FeGa2(PO4)3 [Cmcm] by r2SCAN+U => cell volume per atom 10 Å3/atom
IrGaGe [P4mm] by r2SCAN => formation energy -0.2 eV/atom
Nd(OH)2F [P2_1/m] by r2SCAN+rVV10 => formation energy -2.7 eV/atom
Ba2AgScO4 [P4/mmm] by PBEsol, with HSE06's band energies => relative contribution of acoustic phonons to the resistivity for conduction electrons, to the nearest 5 per cent 5 %, electron momentum scattering time 8 fs, electron mobility along the highest-mobility axis (full matrix elements) 12 cm² V⁻¹ s⁻¹, thermopower magnitude at an electron density of 10¹⁸ cm⁻³ from the same model 560 μV K⁻¹, n-type density-of-states effective mass from HSE06 bands 2.42 mₑ, μe ⊥ c (tetragonal, trigonal or hexagonal) 12 cm² V⁻¹ s⁻¹
C16H20B2N2 [P-1] by HSE06 => calculated E_gap 2.5 eV
Li3Pb2Lu3Te8 [R-3m], gap: G0W0, wavelength: 248, period: 100, width: 30, height: 150 by Meep, on r2SCAN+rVV10 with the gap of G0W0 from r2SCAN => extinction ratio of the wire-grid polariser at a wavelength of 248 nm 40.0 dB, wire-grid transmittance T at λ = 248 nm 42 %
Tl4SiS4 [Cc] by HSEsol (remark: without LO-TO splitting) => highest-frequency Γ mode without LO–TO splitting 522 cm⁻¹
V2N [P42/mnm] by r2SCAN => cell volume per atom 11 Å3/atom
Co4PtGa5 [P4/m], gap: HSE06 by an index that was given by hand (remark: with an index that was given by hand) => mask-induced best-focus difference between two pitches 6.2 nm, thickness for OD 3 at 193 nm 34 nm, contrast of the reticle's dense line/space pattern 92.6 %, thin-film refractive index (n) at λ = 193 nm 2.20, 193 nm k value of the film 3.00
Y4C3 [I-43d], temperature: 600, bands: hse06, carriers: holes, doping: 19 by AMSET without the carriers' screening of phonons (r2SCAN's bands fitted to HSE06's, with spin-orbit coupling) => S (AMSET, p = 10¹⁹ cm⁻³, T = 600 K) 320 μV K⁻¹, AMSET power factor S²σ at optimal hole doping at 600 K 15.9 μW/(cm K²), maximum p-type power factor along the best axis at 600 K from AMSET 15.9 μW/(cm K²), p-type power factor anisotropy at 600 K (AMSET, best-axis peak over worst-axis value at the same doping) 1.0, p-type zT_max at 600 K for an assumed κ_lat 0.61
Ag2MnO3 [C2/m] by r2SCAN => bulk modulus 140 GPa
Ca2PtZn2P3 [P63/mmc] by r2SCAN, from the Fermi surface => average plasma frequency 3.32 eV
LiNbO3-type ZnGeO3 [R3c], temperature: 300, bands: hse06, carriers: electrons, doping: 19 by perturbation theory (r2SCAN) => electronic contribution to the dielectric constant as entered in AMSET 4.3
Ba4PdAs2 [Cc], (20-1) face by r2SCAN+rVV10 => surface energy 0.7 J/m2
Mg4Ni6Ge2O12(AsO4) [Cm], (10-1) face by r2SCAN => surface energy 1.1 J/m2
Cs2NaCoPd3Te6 [R-3m] by r2SCAN => cell volume per atom 30 Å3/atom
LiAl2VN4 [Pmn2_1], (010) face by r2SCAN => surface energy 2.0 J/m2
4H-SiC by r2SCAN => hydrostatic piezoelectric coefficient dh 0.1 pC/N, minimum principal piezoelectric strain coefficient for a field along the polar axis -0.1 pC/N, maximum shear piezoelectric coefficient 0.2 pC/N, largest squared coupling factor of the thickness-shear mode 0.0 %
BaTaO3 [Pm-3m] by G0W0 from r2SCAN => band narrowing at EF from r2SCAN to G0W0 8 %, G0W0 occupied bandwidth (r2SCAN starting point) 1.13 eV, G0W0 quasiparticle weight at the Fermi level (r2SCAN starting point) 0.66
Pt2Te3 [R-3m] by r2SCAN+rVV10 => modulus of elasticity in shear 37 GPa, Young's modulus (Y) 93 GPa
CrWO4 [P-42_1m] by HSE06 => cell volume per atom 10 Å3/atom
CaHfZrN3 [P3m1] by PBEsol => theoretical density 7.86 g/cm³, formation energy with respect to competing phases 2 meV atom⁻¹, density of states at the Fermi energy 0.19 per eV per atom
Rb8Ge4Sb4O3S13I4 [P1] by r2SCAN+rVV10 => cell volume per atom 30 Å3/atom
CuCrTiS4 [P4_122] by r2SCAN+rVV10 => cell volume per atom 17 Å3/atom
Mo2O4(P2O7) [Pc] by r2SCAN+U => cell volume per atom 14 Å3/atom [lab value: Mo2O4(P2O7) (Pnma): volume = 13.79 Å³/atom (diffraction)]
Sc3TiB8 [P6/mmm] by r2SCAN with the coupling to phonons => linear specific heat coefficient at the r2SCAN level 8.91 mJ/(mol K²)
AlSb [Pa-3], (100) surface by r2SCAN+rVV10 => surface energy 0.6 J/m2
Ba2SrPbMn3O10 [Cmc21] by r2SCAN => maximum local magnetic moment 2.42 Bohr magnetons, magnetization 0.00 T, energy advantage of parallel spin alignment over the best alternative arrangement -25 meV per magnetic atom
Na8Al4Ta3NbO20 [P2_1/m] by r2SCAN, of the electrons alone, at long wavelengths => refractive index (RI) 1.910, optical anisotropy Δn 0.104
Sn2GeTe3 [P3_1] by r2SCAN's bands fitted to HSE06's (with spin-orbit coupling) => E_CBM − E_VBM of the bands used (HSE06+SOC) 0.58 eV
OsBeSi [Fdd2], (100) surface by r2SCAN => surface energy 2.5 J/m2
NH4ZnF3 [P-4m2], (110) face, alternative termination by r2SCAN+rVV10 (remark: may be polar) => surface energy 2.2 J/m2